Computed values

Calculations on calcium yttrium selenide (Ca$_2$YSe$_3$) (#164) with r²SCAN yield a formation enthalpy of -2.21 eV per atom. Calculations on CsAs2Te4 (P1) with r2SCAN+rVV10 yield a formation enthalpy of -0.29 eV per atom. Calculations on lanthanum nitride (La$_6$N$_5$) (#12) with r2SCAN+rVV10 yield a formation enthalpy of -1.47 eV per atom. Calculations on calcium zinc fluoride (CaZn$_2$F$_6$) (#162) with r2SCAN+rVV10 yield a formation enthalpy of -3.15 eV per atom. With r²SCAN, we obtain for TmVO3 (Pnma) a formation enthalpy of -3.36 eV per atom. With r²SCAN, we obtain for Mn$_5$GeB$_2$ (#140) a formation enthalpy of -0.26 eV per atom. With r²SCAN, we obtain for rubidium gold iodide (Rb$_2$AuI$_4$) (#65) a formation enthalpy of -1.00 eV per atom. Calculations on Fe(SCN)$_2$ (iron(II) thiocyanate) (#12) with r²SCAN yield a formation enthalpy of 0.11 eV per atom. Calculations on Zr$_4$C$_3$N (#166) with r²SCAN yield a formation enthalpy of -1.28 eV per atom. Calculations on SmVO$_4$ (samarium vanadate) (#141) with r²SCAN yield a formation enthalpy of -3.29 eV per atom. With r2SCAN+U, we obtain for Fe$_5$(PO$_4$)$_4$ (#2) a formation enthalpy of -2.14 eV per atom. Calculations on Ti$_5$Re$_4$Al intermetallic (#83) with r²SCAN yield a formation enthalpy of -0.49 eV per atom. Calculations on Tm$_3$Rh$_4$Cd intermetallic (#166) with r²SCAN yield a formation enthalpy of -0.89 eV per atom. Calculations on lanthanum tin telluride (La$_4$SnTe$_3$) (#139) with r²SCAN yield a formation enthalpy of -1.67 eV per atom. With r²SCAN, we obtain for Mn$_3$Fe$_5$ intermetallic (#65) a formation enthalpy of 0.08 eV per atom. With r²SCAN, we obtain for NaPrPb intermetallic (#194) a formation enthalpy of -0.59 eV per atom. With r2SCAN+rVV10, we obtain for Hf$_2$Bi intermetallic (#12) a formation enthalpy of -0.24 eV per atom. With r²SCAN, we obtain for calcium yttrium telluride (CaY$_2$Te$_4$) (#62) a formation enthalpy of -1.74 eV per atom. Calculations on Sr4CaAl9 (R-3m) with r²SCAN yield a formation enthalpy of -0.28 eV per atom. With r²SCAN, we obtain for Zn$_2$(BO$_3$)(OH) (#4) a formation enthalpy of -1.84 eV per atom. In experiments on it, the formation enthalpy is -3030 kJ/mol for Zn4B2H2O8 (powder, solution calorimetry in hydrochloric acid). With r²SCAN, we obtain for CaAcZn$_2$ intermetallic (#225) a formation enthalpy of -0.28 eV per atom. With r²SCAN, we obtain for titanium gallium nitride (Ti$_4$GaN$_2$) (#194) a formation enthalpy of -1.38 eV per atom. With HSE06+D3, we obtain for PdTeBr2 (P-1) a formation enthalpy of -0.41 eV per atom. Calculations on Sc5Ga2Sb (I4/mcm) with r2SCAN+rVV10 yield a formation enthalpy of -0.74 eV per atom.